First-principles data

Calculations on VWS4 [P-6m2] with PBE+D3(BJ) yield a density of states within about 0.2 eV of the Fermi level of 0.312 states/eV per atom, a spin polarisation near the Fermi level of -36.18 % and a largest spin moment on one atom of 0.678 μB.
Calculations on CdPbPF [P-6m2] (on the lattice of CdHgPF) with LDA yield a density of states within about 0.2 eV of the Fermi level of 0.388 states/eV per atom and a mean Fermi velocity of 7.575 10⁵ m/s.
Calculations on Ba2TiVS6 [P-3m1] (under biaxial strain of +2% in the (0001) plane) with PBEsol yield a net magnetic moment of 0.0 μB/atom.
With PW91, we obtain for wurtzite SnC (under biaxial strain of -0.75% in the (0001) plane) a mean electron effective mass of 0.08 m_e.
Calculations on W3ZrSe8 [Pmm2] (uniaxial strain ε = -0.5% along [001]) with PBE+D3(BJ) yield a longest distance from Se to its first shell of neighbours of 2.674 Å and a mean transverse strain of 0.090 %.
With LDA, we obtain for ScPb2TaO6 [Pmm2] (remark: doubtful: it includes the strain energy of another functional's geometry) a formation energy of -2.7 eV/atom.
Calculations on Cd2HgF6 [Immm] (under biaxial strain of +1% in the (100) plane) with LDA yield a longest distance from Cd to its first shell of neighbours of 2.322 Å and a strain normal to the (100) plane of -1.259 %.
With r2SCAN, we obtain for IrCoAl2 [P4/mmm] a net magnetic moment of 0.1 μB/atom.
Calculations on Mg2GePBr3 [P4/mmm] (in the Mg2SnPBr3 lattice) with LDA yield a mean distance to the nearest neighbour of 2.750 Å and a mean distance from the Ge site to its 6 nearest neighbours of 2.769 Å.
Calculations on ThCr2Si2-type LaCo2P2 [I4/mmm] with PBEsol yield a density of 6.882 g/cm³, a mean distance to the nearest neighbour of 2.371 Å, a lattice constant a of 3.726 Å, a lattice constant c of 11.08 Å and a mean distance from the La site to its 22 nearest neighbours of 3.372 Å. Experiment gives it a = 3.814, c = 11.041 Å (tetragonal layered ThCr2Si2-type, powder, diffraction).
Calculations on WTeO6 [Pmma] with rev-vdW-DF2 (remark: doubtful) yield a density of states within about 0.4 eV of the Fermi level of 0.140 states/eV per atom.
With PBEsol, we obtain for InSn [P63/mmc] (under biaxial strain of +1% in the (11-20) plane) a strain normal to the (11-20) plane of -1.552 %.
Calculations on RuRh [R-3m] (under biaxial strain of -2.25% in the (11-20) plane) with revTPSS yield a mean Fermi velocity of 6.250 10⁵ m/s, an energy relative to the unstrained cell of 32.39 meV/atom and a mean in-plane stress, positive in tension of -17.22 GPa.
With LDA, we obtain for Rb2Cs2PI [R-3m] a volume of 50 Å³/atom.
With SevenNet-l3i5+D3(BJ) (machine-learned potential), we obtain for Al3NP2 [P3m1] (-3% biaxial strain in the (0001) plane) a lowest optical phonon at the zone centre (negative if imaginary) of 60.39 cm⁻¹.
Calculations on LaCuHf2O6 [P4/mmm] with PBE yield an elastic constant C33 of 315.7 GPa, an elastic constant C44 of 24.54 GPa, a Poisson's ratio (Hill average) of 0.354, a longitudinal speed of sound in a polycrystal of 5.499 km/s, a transverse speed of sound in a polycrystal of 2.612 km/s and an elastic Debye temperature of 364.7 K.
Calculations on Sr2FeNbO6 [P4/mmm] with r2SCAN (remark: doubtful) yield a spin polarisation near the Fermi level of -46.33 %.
With HSE06@PBE, we obtain for Cd4Zn2S3Se3 [P3m1] (+3% [11-20]/[0001] shear strain) a calculated smallest direct gap of 1.610 eV.
Calculations on 15R-SiC (under biaxial strain of +1% in the (0001) plane) with AM05 yield a hole mass (harmonic mean over directions) of 0.614 m_e. Experiment gives unstrained SiC (4H, P63mc) a hole mass of 1 m_e (density-of-states).
Calculations on WMn3Zn4 [P4/mmm] with r2SCAN yield a net magnetic moment of 1.3 μB/atom.
With PBEsol, we obtain for ScTaO4 [P-4m2] (remark: doubtful) a mean electron effective mass of 0.65 m_e.
Calculations on La3Ti2AlO9 [P4/mmm] with MACE-MPA-0 (machine-learned potential) (remark: without LO-TO splitting) yield a highest zone-center phonon frequency of 660 cm-1.
With r2SCAN, we obtain for hexagonal Ag2O [P-3m1] a lowest optical phonon at the zone centre (negative if imaginary) of 127.4 cm⁻¹.
Calculations on FeB [Pnma] (uniaxial strain ε = -1.2% along [010]) with PBEsol yield a longest distance from B to its first shell of neighbours of 1.782 Å and a mean transverse strain of 0.481 %.
With PBEsol, we obtain for cubic perovskite PbMoO3 [Pm-3m] (at 2 GPa) a density of states within about 0.2 eV of the Fermi level of 0.397 states/eV per atom.
With PBE+D3(BJ), we obtain for t-Se (uniaxial strain ε = -0.75% along [11-20]) a mean electron effective mass of 0.09 m_e.
Calculations on AlB2 [P6/mmm] with PBEsol yield a density of 3.177 g/cm³, a mean distance to the nearest neighbour of 1.947 Å, a lattice constant a of 3.000 Å, a lattice constant c of 3.258 Å and a mean distance from the Al site to its 12 nearest neighbours of 2.378 Å. As measured, AlB2 (P6/mmm) has a density of 3.16 g/cm³ and a = 3, c = 3.24 Å (hexagonal).
With PET-MAD-S 1.6 (machine-learned potential), we obtain for TiMo3N2 [Imm2] (under biaxial strain of -1% in the (001) plane) a volume of 12 Å³/atom.
With LDA, we obtain for Sc2GaAlS6 [R3] a volume of 19 Å³/atom.
Calculations on IrCoNiSi6 [Imm2] with PBE yield a density of states within about 0.2 eV of the Fermi level of 0.261 states/eV per atom.
Calculations on InVCSn [P3m1] with PBE yield a lattice constant a of 3.486 Å, a lattice constant c of 7.593 Å, a density of 6.160 g/cm³, a mean distance to the nearest neighbour of 2.159 Å, a shortest distance from Sn to its first shell of neighbours of 2.874 Å and a longest distance from Sn to its first shell of neighbours of 2.896 Å.
Calculations on Cs2GeI6 [Fm-3m] (uniaxial strain ε = -3.6% along [110]) with PBE yield an energy relative to the unstrained cell of 1.909 meV/atom and a uniaxial stress, positive in tension of -0.431 GPa.